DFT results

We ran HSE12s on L12 Pt3Ti and found that its density of states within about 0.4 eV of the Fermi energy is 0.352 states/eV per atom. We ran HSE12s on CoPd (P-6m2) and found that its calculated E_gap is 0.0 eV. Measurements on Pd0.5Co0.5 (alloy) find a band gap of 0 eV (metallic, no gap). When Na replacing Ga (site 1 of 2) in monoclinic gallium(III) sulfide (Cc) (with 4.17% sodium) is calculated with r²SCAN+D4, the calculated widest DOS gap near the Fermi level EF is 1.444 eV and the calculated E_LUMO − E_HOMO is 1.444 eV. In the lab, undoped Ga2S3 (Cc) shows a band gap of 3.2 eV. We ran r²SCAN on Nb replacing Ti in P-AlCTi3 (on 1 of 24 sublattice sites) and found that its density of states within about 0.4 eV of the Fermi energy is 0.659 states/eV per atom. When As2Ba2In2P2Sr (Cm) is calculated with r²SCAN, the hole conductivity effective mass (directional harmonic mean) is 0.686 m₀ and the formation energy referenced to the C2/m phases of Ba2SrIn2As4 and Ba2SrIn2P4 is 3.548 meV atom⁻¹. We ran HSE06 on the neutral Ge vacancy (3-fold site) in Ge2Pd3Pt3Si (P3) (supercell of 27 atoms) and found that its density of states within about 0.4 eV of the Fermi energy is 0.268 states/eV per atom. We ran PBEsol on a sheet of InNbO3 and found that its conduction band minimum below the vacuum level is 3.1 eV. We ran r²SCAN+rVV10 on MoW4 (I4/m) and found that its atomic volume is 16 Å^3/atom. When Ir replacing Ta in fergusonite gadolinium tantalate (C2/c) (on 1 of 4 sublattice sites) is calculated with PET-OMat-S (machine-learned potential), the substitutional energy is 9.0 eV. We ran r²SCAN on Ni4PdAg3 (Fmmm) (remark: doubtful: it includes the strain energy of another functional's geometry) and found that its formation energy referenced to the Fmmm phases of Pd5Ag3 and Ni5Ag3 is 14.53 meV atom⁻¹. When Sc3SeS2 (C2/m) is calculated with PET-OMAD-S (machine-learned potential), the atomic volume is 18 Å^3/atom. When Br replacing S in AuLaSTe (Pbcm) (on 1 of 8 sublattice sites) is calculated with HSE06 (remark: doubtful: it includes the strain energy of another functional's geometry), the substitutional energy is 0.9 eV. We ran HSE12 on the (100) surface of CuGaO3SSr2 (P4/nmm) (film thickness 9.6 Å) and found that its conduction band minimum below the vacuum level is 2.3 eV. We ran r²SCAN on Al4ScY3 (Im-3m) and found that its atomic volume is 22 Å^3/atom. We ran vdW-DF-cx on MoPd9Ag2 (P4/mmm) and found that its density of states within about 0.4 eV of the Fermi energy is 1.023 states/eV per atom. When In5Al2SiSb6 (P1) (close pair) is calculated with SCAN+rVV10 (remark: doubtful: it includes the strain energy of another functional's geometry), the energy of the pair relative to the two isolated defects is 0.187 eV. When a neutral native S interstitial in BrHK2S (P21/m) (vs. pure elements, 40 atoms/cell) is calculated with r²SCAN, the formation enthalpy is 0.8 eV. When Br replacing Se in Cu2HgSeSnTe3 (Cm) (on 1 of 4 sublattice sites) is calculated with HSEsol, the density of states within about 0.4 eV of the Fermi energy is 0.097 states/eV per atom. When Si replacing Ga in Al3Ga2N5 (Imm2) (on 1 of 10 sublattice sites) is calculated with PBEsol, the calculated widest DOS gap near the Fermi level EF is 3.045 eV and the calculated E_LUMO − E_HOMO is 0.000 eV. Measurements on Al3Ga2N5 (alloy, P63mc) find a band gap of 5.0 eV (film, 10 K, band-edge photoluminescence peak). When the (100) surface of Zn2SnGeAs4 (I-4) (8.6 Å film) is calculated with HSE06, the mean nearest-neighbour distance is 2.449 angstrom, the vertical distance between the film's topmost and bottommost nuclei is 8.829 angstrom and the minimum atomic pair distance r_min is 2.341 angstrom. We ran PET-OMat-S (machine-learned potential) on a neutral S vacancy (site 8 of 8) in Ta2NbWS8 (P3m1) (48-atom cell, from the pure elements) (remark: doubtful: it includes the strain energy of another functional's geometry) and found that its formation enthalpy is 3.5 eV. We ran HISS on the (101) surface of Nb4GaSb2 (I4/mcm) (6.7 Å film) and found that its workfunction is 4.1 eV. When a neutral interstitial N atom in Sc3Zr (C2/m) (in the scandium-rich limit, using a cell of 32 atoms) is calculated with optB88-vdW (remark: doubtful: it includes the strain energy of another functional's geometry), the formation enthalpy is -4.0 eV. When the (010) surface of O4VW (Pbcn) (film thickness 16.6 Å) is calculated with r²SCAN (remark: not the ground state; doubtful: the cells may be in different spin or electronic states, so their differences needn't come from the stated change), the density of states within about 0.2 eV of the Fermi energy is 0.254 states/eV per atom and the DOS spin polarization near EF is 49.07 %.